Simulation summary

Fe-V-Al compound Fe2VAl (#123), temperature: 300 by Boltzmann equation in PET-MAD, on a structure that the potential relaxed and DFT didn't → share of the lattice thermal conductivity that is tunnelling between modes at 300 K by the Boltzmann equation in a learned potential 0.80 %, share of the heat-carrying phonons' scattering that is by four-phonon collisions at 300 K by the Boltzmann equation in a learned potential 5.5 %, free path beyond which half of the heat is carried at 300 K by the Boltzmann equation in a learned potential 59.0 nm, lattice thermal conductivity along a at 300 K by the Boltzmann equation in a learned potential 52.98 W/(m K), lattice thermal conductivity along b at 300 K by the Boltzmann equation in a learned potential 52.98 W/(m K), lattice thermal conductivity along c at 300 K by the Boltzmann equation in a learned potential 51.15 W/(m K); vs experiment: Fe2VAl (Fm-3m): thermal conductivity 22.8 W/(m K) (polycrystal, 300 K, less the electrons' part, measured total less the Wiedemann-Franz part); Fe2VAl (Heusler, Fm-3m): thermal conductivity 27 W/(m K) (300 K)
hafnium indium carbide Hf2In2C (#194) by r²SCAN → bulk modulus 112 GPa